Computed values

According to r²SCAN+U+rVV10, AgMnTiBr₆ [P312, #149] has a calculated Eg of 1.45 eV.
According to r²SCAN, NaMg₃InS₅ [C2/m, #12] has a volume of 18.8 Å3/atom.
According to HSE, Ca₄MgCdSb₄ [Cm, #8] has a calculated smallest direct gap of 1.21 eV.
Experiment gives AgCuSe (Pmmn) a volume of 17.57 Å³/atom (diffraction). At the r²SCAN level, AgCuSe [C2/m] shows a volume of 20.0 Å3/atom.